First-principles data

crystal	space group	method	remark	result	experiment
Ir2RhP3I5Cl	Cm	rVV10	-	Voigt–Reuss–Hill shear modulus 17.81 GPa; Young's modulus E in the Hill approximation 46.88 GPa; maximum zone-centre vibrational frequency of the computational cell 407.8 cm⁻¹; energy of mixing ΔE_mix (reference states: Rh3P3I5Cl and Ir3P3I5Cl, both in space group P31m) -2.134 meV/atom; Poisson's ratio νH in the Hill approximation 0.316	-
ordered In0.75Al0.25As0.5Sb0.5	P3m1	MACE-MPA-0+D3(BJ) (machine-learned potential)	-	Voigt–Reuss–Hill shear modulus 17.91 GPa; Young's modulus E in the Hill approximation 47.94 GPa; second-order elastic constant C11 71.33 GPa; second-order elastic constant C12 40.50 GPa; second-order elastic constant C13 30.64 GPa; second-order elastic constant C33 101.3 GPa	-
Ta2NiAl3	P63/mmc	PET-OMat-S (machine-learned potential)	-	Voigt–Reuss–Hill shear modulus 117.2 GPa; Young's modulus E in the Hill approximation 285.4 GPa; second-order elastic constant C11 317.2 GPa; second-order elastic constant C12 74.23 GPa; second-order elastic constant C13 99.27 GPa; second-order elastic constant C33 338.5 GPa	-
Ag2HgGeS3Se	Cm	PET-OMat-S+D3(BJ) (machine-learned potential)	-	Voigt–Reuss–Hill shear modulus 13.56 GPa; Young's modulus E in the Hill approximation 37.00 GPa; Poisson's ratio νH in the Hill approximation 0.365; polycrystalline longitudinal elastic wave velocity vl 3.292 km/s; polycrystalline shear wave velocity 1.520 km/s; Debye temperature (elastic) 178.0 K	-
Mg4BiAsN6	Cm	PET-OMat-S+D3(BJ) (machine-learned potential)	-	Voigt–Reuss–Hill shear modulus 60.39 GPa; Young's modulus E in the Hill approximation 155.0 GPa; Poisson's ratio νH in the Hill approximation 0.283; polycrystalline longitudinal elastic wave velocity vl 6.415 km/s; polycrystalline shear wave velocity 3.528 km/s; Debye temperature (elastic) 494.5 K	-
Te	P3121	r²SCAN	-	Voigt–Reuss–Hill shear modulus 11.30 GPa; Young's modulus E in the Hill approximation 27.54 GPa; second-order elastic constant C11 20.67 GPa; second-order elastic constant C12 5.39 GPa; second-order elastic constant C13 16.70 GPa	shear modulus 16.7 GPa (A8), Young's modulus 42.66 GPa, C11 32.7 GPa (trigonal, single crystal, constant electric field), C12 8.45 GPa (single crystal), C13 25.7 GPa (single crystal)
Ba2AgO2F	R-3m	PET-OMAD-S (machine-learned potential)	-	Voigt–Reuss–Hill shear modulus 13.44 GPa; Young's modulus E in the Hill approximation 36.95 GPa; second-order elastic constant C11 75.40 GPa; second-order elastic constant C12 46.90 GPa; second-order elastic constant C13 36.15 GPa; second-order elastic constant C33 59.98 GPa	-
Ir2CoGa	P4/mmm	HSE	not the ground state; doubtful	Voigt–Reuss–Hill shear modulus 79.98 GPa; Young's modulus E in the Hill approximation 217.0 GPa; second-order elastic constant C11 336.0 GPa; second-order elastic constant C12 230.1 GPa; second-order elastic constant C13 191.4 GPa; second-order elastic constant C33 369.9 GPa	-
Al3PAsSb	Cm	SevenNet-0 (machine-learned potential)	-	Voigt–Reuss–Hill shear modulus 27.44 GPa; Young's modulus E in the Hill approximation 72.14 GPa; Poisson's ratio νH in the Hill approximation 0.315; empirically predicted hardness HV 4.143 GPa; polycrystalline longitudinal elastic wave velocity vl 5.376 km/s; polycrystalline shear wave velocity 2.796 km/s	-
ZrPtZn2	Cmcm	MACE-MPA-0 (machine-learned potential)	doubtful: it relaxed to a cell whose proportions differ from the given one's by over 8%	Voigt–Reuss–Hill shear modulus 36.23 GPa; Young's modulus E in the Hill approximation 98.48 GPa; Poisson's ratio νH in the Hill approximation 0.359; polycrystalline longitudinal elastic wave velocity vl 4.024 km/s; polycrystalline shear wave velocity 1.888 km/s; Debye temperature (elastic) 245.9 K	-
Hf2TiS5Se	Cm	PET-OMAD-S+D3(BJ) (machine-learned potential)	-	Voigt–Reuss–Hill shear modulus 34.51 GPa; Young's modulus E in the Hill approximation 83.88 GPa; Poisson's ratio νH in the Hill approximation 0.215	-
In4NAs2Bi	R3m	PET-OMAD-S (machine-learned potential)	-	Voigt–Reuss–Hill shear modulus 14.26 GPa; Young's modulus E in the Hill approximation 39.27 GPa; second-order elastic constant C11 69.47 GPa; second-order elastic constant C12 45.75 GPa; second-order elastic constant C13 37.57 GPa; second-order elastic constant C33 102.2 GPa	-